Relaxed structures from a DFT study of interstitial Ti in AlN (P63mc)

They can include metastable forms, forms that only their symmetry keeps from distorting, and reference structures, such as a clean host or a free molecule. Many lattices were held, and may come from another functional.

A supercell with the defect (36 Al, 36 N and 1 Ti atoms, charge +2, net moment 2 μB), relaxed in r2SCAN:
73
Lattice="9.3154 0 0 4.6577 8.0673 0 0 0 9.952" pbc="T T T"
Al 3.102 1.791 0.025
Al 6.214 1.791 0.025
Al 7.781 4.442 0.015
Al 10.85 4.442 0.015
Al 4.658 4.472 0.021
Al 9.316 7.163 0.01
Ti 9.315 0.264 0.878
N 3.109 1.796 1.921
N 6.202 1.796 1.921
N 4.655 4.479 1.907
N 7.771 4.472 1.908
N 10.855 4.472 1.908
N 6.204 7.205 1.887
N 9.313 7.17 1.896
N 12.422 7.205 1.887
N 9.313 1.752 2.214
Al 4.658 0.897 2.496
Al 3.108 3.59 2.498
Al 6.207 3.59 2.498
Al 9.315 3.577 2.546
Al 4.657 6.222 2.546
Al 7.772 6.273 2.488
Al 10.858 6.273 2.488
Al 1.646 0.952 2.675
Al 7.669 0.952 2.675
N 4.66 0.901 4.387
N 3.118 3.588 4.39
N 6.202 3.588 4.39
N 4.66 6.278 4.413
N 7.761 6.284 4.373
N 10.874 6.284 4.373
N 1.582 0.895 4.54
N 7.738 0.895 4.54
N 9.318 3.602 4.462
Al 3.149 1.816 5.017
Al 6.167 1.816 5.017
Al 9.316 1.806 5.004
Al 4.658 4.477 5.001
Al 7.74 4.494 4.956
Al 10.892 4.494 4.956
Al 6.22 7.14 5.006
Al 12.411 7.141 5.006
Al 9.315 7.178 4.961
N 7.723 4.492 6.836
N 10.904 4.492 6.836
N 3.137 1.806 6.897
N 6.174 1.806 6.897
N 4.655 4.482 6.902
N 6.214 7.128 6.897
N 12.412 7.128 6.897
N 9.313 7.175 6.86
N 9.313 1.802 7.045
Al 9.315 3.728 7.336
Al 1.648 0.841 7.373
Al 7.667 0.841 7.374
Al 7.788 6.255 7.432
Al 10.842 6.255 7.432
Al 4.657 0.891 7.495
Al 3.112 3.593 7.484
Al 6.203 3.593 7.484
Al 4.657 6.261 7.478
Al 9.316 1.895 9.058
N 9.318 3.668 9.25
N 1.567 0.857 9.312
N 7.754 0.857 9.312
N 7.841 6.21 9.324
N 10.794 6.21 9.324
N 4.66 0.888 9.39
N 3.102 3.584 9.382
N 6.218 3.584 9.382
N 4.66 6.317 9.407
Al 6.364 7.063 9.84
Al 12.267 7.063 9.84

A supercell with the defect (96 Al, 96 N and 1 Ti atoms, charge +2, net moment 2 μB), relaxed in r2SCAN:
193
Lattice="12.4205 0 0 6.2102 10.7565 0 0 0 14.928" pbc="T T T"
Al 3.11 1.797 0.019
Al 6.21 1.795 0.009
Al 9.31 1.797 0.019
Al 4.657 4.478 0.007
Al 7.763 4.478 0.007
Al 10.867 4.481 0.009
Al 13.974 4.481 0.009
Al 9.339 7.127 0.01
Al 15.502 7.127 0.01
Al 6.21 7.161 0.016
Al 12.42 7.16 0.003
Al 10.905 9.856 0.007
Al 13.936 9.856 0.007
Ti 12.42 0.24 0.857
N 3.122 1.801 1.914
N 6.21 1.795 1.905
N 9.297 1.802 1.914
N 4.655 4.484 1.904
N 7.765 4.484 1.904
N 10.877 4.469 1.904
N 13.963 4.469 1.904
N 6.21 7.167 1.91
N 9.314 7.175 1.903
N 12.42 7.167 1.902
N 15.526 7.175 1.904
N 7.76 9.888 1.875
N 10.867 9.862 1.902
N 13.973 9.862 1.903
N 17.079 9.888 1.874
N 12.42 1.757 2.156
Al 4.673 0.898 2.507
Al 7.747 0.899 2.507
Al 3.108 3.597 2.51
Al 6.21 3.589 2.498
Al 9.312 3.597 2.51
Al 12.421 3.58 2.539
Al 4.653 6.269 2.502
Al 7.768 6.269 2.502
Al 10.873 6.269 2.501
Al 13.968 6.269 2.501
Al 9.326 8.963 2.504
Al 12.42 8.957 2.5
Al 15.515 8.963 2.505
Al 1.647 0.956 2.65
Al 6.21 8.91 2.557
Al 10.773 0.956 2.65
N 4.659 0.899 4.402
N 7.762 0.899 4.402
N 3.105 3.585 4.408
N 6.211 3.588 4.393
N 9.317 3.585 4.408
N 12.421 3.598 4.437
N 4.66 6.279 4.395
N 7.761 6.279 4.395
N 10.865 6.274 4.395
N 13.976 6.274 4.396
N 6.211 8.973 4.423
N 9.308 8.969 4.394
N 12.421 8.965 4.392
N 15.534 8.969 4.394
N 1.582 0.892 4.494
N 10.839 0.892 4.494
Al 3.132 1.804 5.041
Al 6.21 1.798 4.99
Al 9.289 1.804 5.041
Al 12.42 1.802 5.018
Al 4.661 4.485 4.988
Al 7.759 4.485 4.988
Al 10.866 4.486 5.008
Al 13.974 4.486 5.008
Al 6.21 7.162 5.002
Al 9.315 7.17 4.986
Al 12.42 7.171 4.981
Al 15.526 7.17 4.986
Al 7.772 9.852 5.039
Al 10.87 9.861 4.989
Al 13.971 9.861 4.989
Al 17.069 9.852 5.039
N 3.11 1.795 6.926
N 6.21 1.795 6.884
N 9.31 1.795 6.926
N 12.42 1.793 6.924
N 4.661 4.485 6.883
N 7.759 4.485 6.883
N 10.866 4.481 6.905
N 13.974 4.481 6.905
N 6.21 7.172 6.891
N 9.312 7.173 6.882
N 12.42 7.172 6.873
N 15.528 7.173 6.882
N 7.762 9.857 6.927
N 10.867 9.86 6.884
N 13.973 9.86 6.884
N 17.078 9.857 6.927
Al 1.553 0.9 7.501
Al 4.668 0.894 7.479
Al 7.752 0.894 7.479
Al 10.868 0.9 7.501
Al 3.115 3.595 7.479
Al 6.21 3.588 7.474
Al 9.305 3.595 7.479
Al 12.42 3.588 7.491
Al 4.658 6.274 7.473
Al 7.762 6.274 7.473
Al 10.87 6.283 7.463
Al 13.971 6.283 7.463
Al 6.21 8.954 7.493
Al 9.324 8.959 7.48
Al 12.42 8.961 7.464
Al 15.517 8.959 7.48
N 1.547 0.899 9.429
N 4.666 0.894 9.371
N 7.755 0.894 9.371
N 10.874 0.899 9.429
N 3.117 3.59 9.37
N 6.211 3.585 9.373
N 9.304 3.59 9.37
N 12.421 3.585 9.415
N 4.661 6.274 9.371
N 7.761 6.274 9.371
N 10.871 6.284 9.355
N 13.971 6.284 9.355
N 6.211 8.955 9.389
N 9.324 8.96 9.377
N 12.421 8.961 9.361
N 15.518 8.96 9.377
Al 3.129 1.803 9.941
Al 9.291 1.803 9.941
Al 10.844 4.501 9.925
Al 13.997 4.5 9.925
Al 9.316 7.162 9.943
Al 12.42 7.173 9.947
Al 15.525 7.162 9.943
Al 7.769 9.837 9.944
Al 17.072 9.837 9.943
Al 10.879 9.861 9.946
Al 13.962 9.861 9.946
Al 6.21 1.796 9.959
Al 12.421 1.801 9.98
Al 4.666 4.484 9.96
Al 7.755 4.484 9.96
Al 6.21 7.16 9.963
N 3.134 1.801 11.84
N 9.286 1.801 11.841
N 10.829 4.51 11.814
N 14.011 4.509 11.814
N 9.313 7.154 11.839
N 15.528 7.154 11.839
N 10.879 9.864 11.844
N 13.961 9.864 11.844
N 6.21 1.797 11.86
N 4.664 4.482 11.861
N 7.756 4.482 11.861
N 6.21 7.167 11.869
N 12.42 7.166 11.852
N 7.777 9.821 11.855
N 17.064 9.821 11.855
N 12.42 1.81 12.021
Al 12.42 3.751 12.318
Al 1.652 0.84 12.352
Al 10.769 0.84 12.352
Al 4.676 0.894 12.444
Al 7.744 0.894 12.443
Al 3.117 3.593 12.437
Al 6.21 3.587 12.449
Al 9.304 3.593 12.437
Al 4.657 6.269 12.444
Al 7.764 6.269 12.444
Al 10.861 6.285 12.439
Al 13.98 6.285 12.439
Al 6.21 8.948 12.427
Al 9.36 8.928 12.391
Al 15.481 8.928 12.391
Al 12.421 8.958 12.437
Al 12.421 1.916 14.052
N 12.421 3.696 14.228
N 1.567 0.858 14.284
N 4.653 0.89 14.346
N 7.768 0.89 14.346
N 10.855 0.857 14.284
N 3.097 3.577 14.339
N 6.211 3.585 14.348
N 9.325 3.577 14.339
N 4.657 6.281 14.347
N 7.765 6.281 14.347
N 10.875 6.259 14.337
N 13.967 6.259 14.337
N 9.415 8.896 14.291
N 15.427 8.897 14.291
N 12.421 8.952 14.336
N 6.211 9.007 14.367
Al 7.932 9.744 14.808
Al 16.909 9.744 14.809

A supercell with the defect (36 Al, 36 N and 1 Ti atoms, charge +2, net moment 2 μB), relaxed in HSE06 with r2SCAN's correction to the forces for the k-mesh:
73
Lattice="9.3133 0 0 4.6567 8.0656 0 0 0 9.9491" pbc="T T T"
Al 3.1 1.791 0.025
Al 6.214 1.791 0.025
Al 7.78 4.44 0.015
Al 10.848 4.44 0.015
Al 4.657 4.473 0.021
Al 9.314 7.162 0.01
Ti 9.313 0.258 0.872
N 3.108 1.795 1.921
N 6.201 1.795 1.921
N 4.654 4.477 1.906
N 7.769 4.471 1.908
N 10.852 4.471 1.908
N 6.202 7.202 1.886
N 9.311 7.168 1.896
N 12.419 7.202 1.886
N 9.311 1.75 2.206
Al 4.656 0.897 2.495
Al 3.107 3.588 2.497
Al 6.206 3.588 2.497
Al 9.313 3.573 2.544
Al 4.656 6.221 2.544
Al 7.77 6.271 2.487
Al 10.856 6.271 2.487
Al 1.643 0.951 2.673
Al 7.67 0.951 2.673
N 4.659 0.901 4.386
N 3.118 3.588 4.389
N 6.2 3.588 4.389
N 4.659 6.277 4.412
N 7.759 6.283 4.372
N 10.872 6.283 4.372
N 1.581 0.895 4.539
N 7.737 0.895 4.539
N 9.316 3.6 4.46
Al 3.148 1.815 5.015
Al 6.166 1.815 5.015
Al 9.314 1.805 5.001
Al 4.657 4.477 5
Al 7.738 4.492 4.952
Al 10.889 4.493 4.952
Al 6.218 7.139 5.004
Al 12.409 7.139 5.004
Al 9.313 7.177 4.959
N 7.721 4.491 6.833
N 10.901 4.491 6.833
N 3.135 1.806 6.896
N 6.173 1.806 6.897
N 4.654 4.482 6.902
N 6.213 7.127 6.896
N 12.409 7.127 6.896
N 9.311 7.174 6.857
N 9.311 1.802 7.044
Al 9.313 3.729 7.331
Al 1.647 0.841 7.372
Al 7.666 0.841 7.373
Al 7.787 6.253 7.428
Al 10.84 6.253 7.428
Al 4.656 0.891 7.493
Al 3.111 3.592 7.482
Al 6.202 3.592 7.482
Al 4.656 6.261 7.477
Al 9.314 1.898 9.054
N 9.316 3.668 9.247
N 1.562 0.858 9.313
N 7.757 0.858 9.313
N 7.841 6.209 9.32
N 10.791 6.209 9.321
N 4.659 0.888 9.388
N 3.101 3.584 9.38
N 6.217 3.584 9.38
N 4.659 6.321 9.409
Al 6.367 7.06 9.84
Al 12.26 7.06 9.84

A supercell with the defect (36 Al, 36 N and 1 Ti atoms, charge +2, net moment 2 μB), relaxed in PBEsol with r2SCAN's correction to the forces for the k-mesh:
73
Lattice="9.3391 0 0 4.6695 8.0879 0 0 0 9.9644" pbc="T T T"
Al 3.109 1.794 0.025
Al 6.232 1.793 0.025
Al 4.67 4.486 0.019
Al 7.8 4.454 0.016
Al 10.88 4.454 0.016
Al 9.339 7.183 0.01
Ti 9.338 0.247 0.885
N 3.12 1.803 1.922
N 6.214 1.803 1.923
N 4.667 4.49 1.909
N 7.791 4.484 1.913
N 10.882 4.484 1.913
N 6.216 7.226 1.884
N 9.336 7.189 1.9
N 12.454 7.225 1.885
N 9.336 1.753 2.179
Al 4.67 0.899 2.498
Al 3.117 3.6 2.5
Al 6.222 3.599 2.501
Al 9.339 3.583 2.547
Al 4.669 6.238 2.547
Al 7.788 6.291 2.488
Al 10.888 6.291 2.488
Al 1.651 0.956 2.669
Al 7.688 0.955 2.67
N 4.673 0.904 4.394
N 3.128 3.598 4.396
N 6.216 3.597 4.396
N 4.672 6.295 4.419
N 7.78 6.302 4.378
N 10.903 6.301 4.378
N 1.582 0.899 4.542
N 7.762 0.899 4.543
N 9.342 3.606 4.465
Al 3.156 1.82 5.022
Al 6.184 1.82 5.023
Al 9.339 1.81 5.023
Al 4.67 4.49 5.008
Al 7.759 4.505 4.956
Al 10.92 4.504 4.956
Al 6.235 7.16 5.011
Al 9.339 7.197 4.963
Al 12.444 7.16 5.011
N 7.74 4.502 6.841
N 10.933 4.502 6.841
N 3.143 1.81 6.909
N 6.191 1.81 6.91
N 4.667 4.494 6.914
N 6.229 7.146 6.908
N 12.444 7.146 6.908
N 9.336 7.194 6.865
N 9.336 1.806 7.059
Al 9.339 3.737 7.343
Al 1.649 0.844 7.392
Al 7.69 0.843 7.392
Al 7.809 6.27 7.436
Al 10.869 6.27 7.436
Al 4.669 0.891 7.503
Al 3.118 3.602 7.493
Al 6.22 3.602 7.494
Al 4.669 6.278 7.491
Al 9.34 1.908 9.097
N 1.564 0.857 9.339
N 7.783 0.855 9.34
N 9.342 3.688 9.261
N 7.867 6.223 9.332
N 10.816 6.223 9.332
N 4.673 0.89 9.402
N 3.11 3.593 9.395
N 6.235 3.593 9.395
N 4.672 6.339 9.427
Al 6.386 7.079 9.85
Al 12.292 7.077 9.853
